DFT-r2SCAN gives BaCdO2 (space group R-3m) a cell volume per atom of 16.6 Å³/atom. Experiment gives BaCdO2 (Pnma) a volume of 16.86 Å³/atom (diffraction).
DFT-HSE06 gives Sn3PbS2Se2 (space group C2/m) (remark: doubtful: it includes the strain energy of another functional's geometry) a mixing energy relative to Pb2SSe and Sn2SSe in the C2/m structure of 7.179 meV/atom.
PET-OMat-S (machine-learned potential) predicts that trigonal Ta2Nb2CN (space group No. 156) has a Hill-averaged shear modulus G_H of 91.07 GPa, a modulus of elasticity (Hill average) of 241.3 GPa, a second-order elastic constant C11 of 382.2 GPa, a second-order elastic constant C12 of 127.7 GPa, a second-order elastic constant C13 of 160.8 GPa and a second-order elastic constant C33 of 406.3 GPa.
PET-OMat-S (machine-learned potential) gives trigonal Ga4P2AsSb (space group No. 156) a frequency of the lowest Γ-point optical mode (negative values denote imaginary frequencies) of 39.70 cm⁻¹.
DFT-r2SCAN predicts that tetragonal TiMo7 (space group No. 123) has a D(E) averaged from about 0.2 eV below to about 0.2 eV above E_F of 0.493 states/eV per atom.
DFT (LDA) predicts that trigonal ordered Ge0.5Si2.5C (space group No. 156) has an enthalpy of formation of 0.37 eV per atom.
DFT-r2SCAN gives MgYNi2P2 (space group P-3m1) a cell volume per atom of 15.6 Å³/atom.
r²SCAN+D3(BJ)-ATM gives tetragonal Hf3SnO8 (space group No. 121) a frequency of the lowest Γ-point optical mode (negative values denote imaginary frequencies) of 42.92 cm⁻¹, a direction-averaged optical dielectric constant of 4.671, a zero-frequency electronic refractive index (directional average) of 2.161 and a birefringence (n_e − n_o) of -0.093.
r²SCAN+SOC predicts that orthorhombic BaSnZnSb2 (space group No. 36) has a D(E) averaged from about 0.2 eV below to about 0.2 eV above E_F of 0.085 states/eV per atom.
DFT-PBEsol predicts that monoclinic HgAs2S4 (space group No. 12) has a cell volume per atom of 21.8 Å³/atom.
DFT-r2SCAN predicts that monoclinic VMoNbS6 (space group No. 8) has a D(E) averaged from about 0.2 eV below to about 0.2 eV above E_F of 0.354 states/eV per atom.
PET-OMat-S (machine-learned potential) predicts that cubic Cu2Si (space group No. 225) has a cell volume per atom of 14.1 Å³/atom.
PET-OMAD-S (machine-learned potential) predicts that tetragonal ordered Hf0.5Zr2.5As4 (space group No. 82) has a cell volume per atom of 18.9 Å³/atom.
PET-OMAD-S (machine-learned potential) gives SrPdO3 (space group C2/m) (+2% biaxial strain in the (010) plane) an E(ε) − E(0) of 7.174 meV/atom and a half-trace of the in-plane stress tensor (compression negative) of 4.154 GPa.
DFT-r2SCAN gives Zr3Pb (space group P63/mmc) a mass density of 8.728 g/cm^3, a ⟨d_NN⟩ of 3.173 Å, a unit cell dimension a of 6.356 Å, a lattice parameter c of 5.229 Å and a ⟨d⟩ from the Pb site to its 12 NNs of 3.187 Å.
MACE-MPA-0 (machine-learned potential) predicts that Li6OSI2 (space group Fm-3m) has a cell volume per atom of 17.6 Å³/atom.
PET-OMat-S (machine-learned potential) gives hexagonal Hf2GaN (space group No. 194) (+1% uniaxial strain along [1-100]) a cell volume per atom of 15.6 Å³/atom.
PBEsol0 gives BaSr4N2O2 (space group C2/m) (remark: without LO-TO splitting) a highest phonon wavenumber at q = 0 (without LO–TO splitting) of 462 cm⁻¹.
bond-order (force field) gives wurtzite cadmium selenide (space group No. 186) (-1.5% uniaxial strain along [11-20]) a cell volume per atom of 27.5 Å³/atom. When unstrained CdSe (P63mc) is measured, the volume is 28.05 Å³/atom (diffraction).
DFT (LDA) gives WMoNi2 (space group Pm) a D(E) averaged from about 0.2 eV below to about 0.2 eV above E_F of 0.895 states/eV per atom.
DFT-HSE06 predicts that Tl3TeBr (space group C2/m) (+3% biaxial strain in the (100) plane) has a d_max from Tl to its first coordination shell of 3.871 Å and an out-of-plane strain ε_⊥ for the (100) orientation of -4.621 %.
DFT-PBEsol gives CaCdZn2S4 (space group Amm2) a theoretical E_g^dir of 1.658 eV.
DFT-PBEsol gives triclinic La2Y3LiS8 (space group No. 1) a cell volume per atom of 20.8 Å³/atom.
MACE-MPA-0 (machine-learned potential) gives rhombohedral NaCu4P3 (space group No. 166) a Hill-averaged shear modulus G_H of 27.88 GPa, a modulus of elasticity (Hill average) of 73.35 GPa, a second-order elastic constant C11 of 119.0 GPa, a second-order elastic constant C12 of 60.07 GPa, a second-order elastic constant C13 of 38.48 GPa and a second-order elastic constant C33 of 93.94 GPa.